First-principles data

Compound  Space group  System  Functional  Result  experiment
weberite-type MgAg$_2$InF$_7$  -  substitutional mercury on the indium site, 1 in 4  WC  theoretical largest spacing between adjacent energy levels near the Fermi level 1.313 eV; theoretical energy gap between occupied and unoccupied states 0.000 eV  -
trigonal ThPbI$_6$  #163  substitutional chlorine on the iodine site, 1 in 24  HSE06  theoretical largest spacing between adjacent energy levels near the Fermi level 3.055 eV; theoretical energy gap between occupied and unoccupied states 3.055 eV  -
rhombohedral Ba$_2$BiTaO$_6$  -  substitutional carbon on the oxygen site, 1 in 18  DSH  theoretical largest spacing between adjacent energy levels near the Fermi level 2.154 eV; theoretical energy gap between occupied and unoccupied states 2.154 eV; total magnetization of the cell 2 Bohr magnetons; highest spin magnetic moment among all atomic sites 1.309 Bohr magnetons  Ba2BiTaO6 (R-3): band gap = 3.2 eV (film, 40 nm, optical absorption)
triclinic Mg$_2$Cd$_2$STe$_3$  #1  substitutional arsenic on the tellurium site (next to 3 Cd and 1 Mg), 1 in 12  HSE06  theoretical largest spacing between adjacent energy levels near the Fermi level 1.789 eV; theoretical energy gap between occupied and unoccupied states 0.000 eV  -
monoclinic Pb$_3$SSe$_2$  #15  substitutional tellurium on the sulfur site, 1 in 6  HSE06  theoretical largest spacing between adjacent energy levels near the Fermi level 0.856 eV; theoretical energy gap between occupied and unoccupied states 0.856 eV  -
orthorhombic SrYAuSe$_3$  #63  -  HSE06  theoretical largest spacing between adjacent energy levels near the Fermi level 2.007 eV; theoretical energy gap between occupied and unoccupied states 2.007 eV  -
rhombohedral MgMn$_2$SnO$_6$  #146  substitutional nitrogen on the oxygen site (site 1 of 2), 1 in 24  AK13  theoretical largest spacing between adjacent energy levels near the Fermi level 0.318 eV; theoretical energy gap between occupied and unoccupied states 0.000 eV  -
monoclinic Cs$_4$HClBr$_2$  #10  -  HSE06  theoretical largest spacing between adjacent energy levels near the Fermi level 4.192 eV; theoretical energy gap between occupied and unoccupied states 4.192 eV  -